[GFN1-xTB (tight binding)] ordered Ge₀.₈₇₅Sn₀.₁₂₅ in Cm, monoclinic: volume = 25.2 Å³/atom
[optB88-vdW] TiSSe in P-3m1, trigonal, pressurized to 2 GPa: volume = 19.9 Å³/atom
[PET-OMAD-S+D3(BJ) (machine-learned potential)] Li₄AlGa₃O₈ in P1, triclinic, -1.2% equibiaxial strain in (001): volume = 10.2 Å³/atom
[revTPSS] rock-salt lead telluride, uniaxial strain ∥ [001]: +1.5%: volume = 34.6 Å³/atom; vs measured: unstrained PbTe (Fm-3m): volume 33.73 Å³/atom (diffraction)
[DFT (PBE)] ordered Hf₀.₇₅Zr₀.₂₅Se₂ in Immm, orthorhombic: volume = 26.5 Å³/atom
[PET-OMat-S (machine-learned potential)] Ga₄SbAs₂P in P-42m, tetragonal: volume = 24.6 Å³/atom
[PET-OMat-S (machine-learned potential)] RuRhAg₂ in P4/mmm, tetragonal: volume = 16.3 Å³/atom
[PET-OMAD-S (machine-learned potential)] TaVS5 in Pm: volume = 20.8 Å³/atom
[DFT (PBEsol)] Nb₂VN₃ in P-3m1, trigonal: volume = 9.8 Å³/atom
[MACE-MPA-0 (machine-learned potential)] Mo2TiN3 in P-3m1, at 1.5 GPa: volume = 10.1 Å³/atom
[PET-OMAD-S (machine-learned potential)] Sn₃HfF₁₀ in Pmmm, orthorhombic, pressurized to 3 GPa: volume = 12.9 Å³/atom
[MACE-MPA-0 (machine-learned potential)] MnFe3Ni3Co in Pmm2: volume = 11.6 Å³/atom
[revTPSS] CsCl-type nickel beryllide: volume = 8.6 Å³/atom
[DFT (PBEsol)] Na₂Si₂Se₅ in Cmcm, orthorhombic, -2.25% equibiaxial strain in (100): volume = 25.6 Å³/atom
[EAM (force field)] CoPtNi2 in C2/m: volume = 11.6 Å³/atom
[SevenNet-l3i5 (machine-learned potential)] Mg₂GeCoO₄ in R3m, rhombohedral: volume = 10.5 Å³/atom
[PBE+D3(BJ)] AlSb in F-43m, +1.6% uniaxial strain along [110]: volume = 29.4 Å³/atom; vs measured: unstrained AlSb (F-43m): volume 28.86 Å³/atom (diffraction)
[optB88-vdW] Ba₂SnPbO₆ in I4/m, tetragonal: volume = 15.8 Å³/atom
[DFT (PBE)] BiCuSeO in P4/nmm, tetragonal, uniaxial strain ∥ [100]: +0.8%: volume = 17.7 Å³/atom
[WC] Li₂Ta₂P₃Cl₃ in Amm2, orthorhombic: volume = 17.9 Å³/atom
[DFT (PBE)] In₂S₂Te in I4/mmm, tetragonal: volume = 24.4 Å³/atom
[rigid-ion Morse (force field)] akimotoite (magnesium metasilicate) in R-3, rhombohedral, -3% equibiaxial strain in (0001): volume = 8.8 Å³/atom; vs measured: unstrained MgSiO3 (R-3): volume 8.75 Å³/atom (diffraction)
[DFT (PBEsol)] Ba₂TaRuO₆ in P4/mmm, tetragonal: volume = 13.2 Å³/atom
[DFT (PBEsol)] CoPd₃GeSi₃ in Pm, monoclinic, -1% equibiaxial strain in (001): volume = 13.9 Å³/atom
[PET-OMat-S (machine-learned potential)] Ba₂RuSnO₆ in P4/mmm, tetragonal, uniaxial strain ∥ [100]: +1%: volume = 14.1 Å³/atom
[SevenNet-0 (machine-learned potential)] YAgOTe in R3m: volume = 20.8 Å³/atom
[DFT-LDA] GaInAsBi in P3m1, trigonal: volume = 29.0 Å³/atom
[MACE-MPA-0 (machine-learned potential)] Ru₅GeSi₂ in P2/m, monoclinic, -3% equibiaxial strain in (100): volume = 13.2 Å³/atom
[PET-OMat-S+D3(BJ) (machine-learned potential)] κ-alumina, +1% equibiaxial strain in (001): volume = 9.2 Å³/atom; vs measured: unstrained Al2O3 (Pna21): volume 9.03 Å³/atom (diffraction)
[EAM (force field)] MgAgCu in Imma, orthorhombic, uniaxial strain ∥ [010]: +1%: volume = 17.5 Å³/atom
[PET-MAD-S 1.6 (machine-learned potential)] Zn2SeTe in R3m, -1.2% biaxial strain in the (0001) plane: volume = 25.2 Å³/atom
[PET-OMat-S (machine-learned potential)] ordered Zr₀.₄Ti₀.₆N in Immm, orthorhombic: volume = 10.7 Å³/atom